{"compound": "TcAg2FCl5", "space_group": "I4mm, tetragonal", "method": "DFT (r2SCAN)", "average DOS within approximately ±0.2 eV of the Fermi level [states/eV per atom]": 0.904}
{"compound": "Al4NiLa2Si2", "space_group": "I4/mmm, tetragonal", "method": "PBEsol+SOC", "average DOS within approximately ±0.2 eV of the Fermi level [states/eV per atom]": 0.578}
{"compound": "Tl5Ir2Ba", "space_group": "Immm, orthorhombic", "method": "DFT-PBEsol", "average DOS within approximately ±0.2 eV of the Fermi level [states/eV per atom]": 0.480}
{"compound": "CaAg2Ge", "space_group": "Fm-3m, cubic", "method": "hybrid DFT (HSE06)", "average DOS within approximately ±0.2 eV of the Fermi level [states/eV per atom]": 0.156, "⟨v_F⟩ [10⁵ m/s]": 9.454, "isotropic shear modulus μ (Hill approximation) [GPa]": 6.37, "Young's modulus (Voigt–Reuss–Hill average) [GPa]": 18.46, "elastic modulus C11 [GPa]": 60.41, "elastic modulus C12 [GPa]": 59.75}
{"compound": "AlB2-type MnB2", "space_group": "P6/mmm, hexagonal", "method": "HSE12s", "remark": "not the ground state", "average DOS within approximately ±0.2 eV of the Fermi level [states/eV per atom]": 0.274, "spin polarization ratio near the Fermi energy [%]": 32.17, "maximum local spin moment [Bohr magnetons]": 3.953, "measured": "ordered moment = 2.6 μB (powder, for Mn, neutron diffraction)"}
{"compound": "Ti3GaC", "space_group": "Pm-3m", "system": "-3% biaxial strain in the (001) plane", "method": "hybrid DFT (HSE06)", "average DOS within approximately ±0.2 eV of the Fermi level [states/eV per atom]": 0.455, "elastic strain energy [meV/atom]": 35.19, "average in-plane normal stress (+ tensile, − compressive) [GPa]": -14.22}
{"compound": "hcp Nb", "space_group": "P6_3/mmc, hexagonal", "method": "DFT (r2SCAN)", "average DOS within approximately ±0.2 eV of the Fermi level [states/eV per atom]": 1.310, "⟨v_F⟩ [10⁵ m/s]": 5.151}
{"compound": "CuIr4Sr2Sb3", "space_group": "P-4m2, tetragonal", "method": "hybrid DFT (HSE06)", "average DOS within approximately ±0.2 eV of the Fermi level [states/eV per atom]": 0.348}
{"compound": "BC2V6", "space_group": "R-3, rhombohedral", "system": "biaxially strained by +0.5% in the (0001) plane", "method": "DFT (LDA)", "average DOS within approximately ±0.2 eV of the Fermi level [states/eV per atom]": 0.861}
{"compound": "ordered Y2CoIn0.5Ga1.5", "space_group": "Cm, monoclinic", "method": "TM", "average DOS within approximately ±0.2 eV of the Fermi level [states/eV per atom]": 0.855}
{"compound": "InPbSb", "space_group": "P63mc", "system": "+3% biaxial strain in the (0001) plane", "method": "DFT-PBEsol", "remark": "doubtful", "average DOS within approximately ±0.2 eV of the Fermi level [states/eV per atom]": 0.448}
{"compound": "Zn3Pt5", "space_group": "Cmmm, orthorhombic", "system": "-2% [001] uniaxial strain", "method": "DFT (r2SCAN)", "average DOS within approximately ±0.2 eV of the Fermi level [states/eV per atom]": 0.527, "elastic strain energy [meV/atom]": 2.358, "uniaxial stress (tension positive) [GPa]": -2.537}
{"compound": "InGeSb", "space_group": "R3m", "method": "DFT-PBEsol", "average DOS within approximately ±0.2 eV of the Fermi level [states/eV per atom]": 0.403, "⟨v_F⟩ [10⁵ m/s]": 8.932}
{"compound": "RhCuI6", "space_group": "C2/m, monoclinic", "method": "r2SCAN+D3(BJ)", "average DOS within approximately ±0.2 eV of the Fermi level [states/eV per atom]": 0.655}
{"compound": "ZrCaLi2As4", "space_group": "P4mm, tetragonal", "system": "biaxially strained by -0.75% in the (110) plane", "method": "DFT-PBEsol", "average DOS within approximately ±0.2 eV of the Fermi level [states/eV per atom]": 0.330, "elastic strain energy [meV/atom]": 0.914, "average in-plane normal stress (+ tensile, − compressive) [GPa]": -0.998}
{"compound": "SrAuGa6", "space_group": "P4/mmm", "method": "WC", "average DOS within approximately ±0.2 eV of the Fermi level [states/eV per atom]": 0.291}
{"compound": "In2AuNi5", "space_group": "I4/mmm, tetragonal", "system": "constrained to the CoNi5In2 lattice", "method": "optB88-vdW", "average DOS within approximately ±0.2 eV of the Fermi level [states/eV per atom]": 0.906, "spin polarization ratio near the Fermi energy [%]": -13.00, "maximum local spin moment [Bohr magnetons]": 0.079}
{"compound": "Mg3Au2", "space_group": "R-3m, rhombohedral", "method": "SOGGA11", "average DOS within approximately ±0.2 eV of the Fermi level [states/eV per atom]": 0.387}
{"compound": "NiTa2HfSi4", "space_group": "Pmm2, orthorhombic", "system": "3 GPa", "method": "DFT-PBEsol", "average DOS within approximately ±0.2 eV of the Fermi level [states/eV per atom]": 0.345}
{"compound": "PoSe3", "space_group": "Im-3m", "method": "DFT-PBEsol", "average DOS within approximately ±0.2 eV of the Fermi level [states/eV per atom]": 0.564, "⟨v_F⟩ [10⁵ m/s]": 12.86}
{"compound": "VMo2Se6", "space_group": "P-31m", "method": "rVV10", "average DOS within approximately ±0.2 eV of the Fermi level [states/eV per atom]": 0.403}
{"compound": "Ag2BaAs2", "space_group": "I4/mmm, tetragonal", "system": "ε = +1.6% along [001], all other strain components zero", "method": "DFT-PBEsol", "average DOS within approximately ±0.2 eV of the Fermi level [states/eV per atom]": 0.405, "elastic strain energy [meV/atom]": 1.485, "uniaxial stress (tension positive) [GPa]": 1.426}
{"compound": "Ta3Mo5", "space_group": "Imm2", "method": "DFT-PBEsol", "average DOS within approximately ±0.2 eV of the Fermi level [states/eV per atom]": 0.487, "isotropic shear modulus μ (Hill approximation) [GPa]": 108.8, "Young's modulus (Voigt–Reuss–Hill average) [GPa]": 285.9, "ν (Hill average)": 0.313, "longitudinal acoustic velocity (polycrystalline average) [km/s]": 5.504, "transverse sound velocity v_t of the polycrystalline aggregate [km/s]": 2.871}
{"compound": "Sr2N", "space_group": "R-3m, rhombohedral", "system": "constrained to the Ba2N lattice", "method": "r2SCAN+rVV10", "average DOS within approximately ±0.2 eV of the Fermi level [states/eV per atom]": 0.281, "⟨v_F⟩ [10⁵ m/s]": 5.408}
{"compound": "BiCu3Se4", "space_group": "C2/m, monoclinic", "method": "OFR2", "average DOS within approximately ±0.2 eV of the Fermi level [states/eV per atom]": 0.409}
{"compound": "GaFeTi2", "space_group": "F-43m, cubic", "system": "constrained to the Mn2FeGa lattice", "method": "DFT-PBEsol", "remark": "doubtful", "average DOS within approximately ±0.2 eV of the Fermi level [states/eV per atom]": 1.316, "maximum local spin moment [Bohr magnetons]": 0.000, "spin polarization ratio near the Fermi energy [%]": 59.27}
{"compound": "Ag3Ni4Co", "space_group": "P4mm, tetragonal", "system": "biaxially strained by -1.5% in the (100) plane", "method": "DFT (r2SCAN)", "average DOS within approximately ±0.2 eV of the Fermi level [states/eV per atom]": 0.776, "spin polarization ratio near the Fermi energy [%]": -62.93, "maximum local spin moment [Bohr magnetons]": 2.033}
{"compound": "2H-Au", "method": "DFT (LDA)", "average DOS within approximately ±0.2 eV of the Fermi level [states/eV per atom]": 0.296, "⟨v_F⟩ [10⁵ m/s]": 12.95}
{"compound": "PtRu", "space_group": "Pmma, orthorhombic", "method": "DFT-PBEsol", "average DOS within approximately ±0.2 eV of the Fermi level [states/eV per atom]": 1.539, "⟨v_F⟩ [10⁵ m/s]": 3.043}
{"compound": "MoTiSe2Te2", "space_group": "P3m1, trigonal", "system": "biaxially strained by +2.4% in the (0001) plane", "method": "rev-vdW-DF2", "remark": "doubtful: the average over energy may be far from the value at the Fermi level itself, and can even change the other way", "average DOS within approximately ±0.2 eV of the Fermi level [states/eV per atom]": 0.350}
{"compound": "CuCoAs", "space_group": "F-43m, cubic", "method": "hybrid DFT (HSE06)", "remark": "doubtful: a missing or small moment may come from starting with too little spin, or none", "average DOS within approximately ±0.2 eV of the Fermi level [states/eV per atom]": 0.589, "⟨v_F⟩ [10⁵ m/s]": 6.848}
{"compound": "Ge3Si4C3", "space_group": "R3m", "system": "at 1.5 GPa", "method": "TM", "average DOS within approximately ±0.2 eV of the Fermi level [states/eV per atom]": 0.156}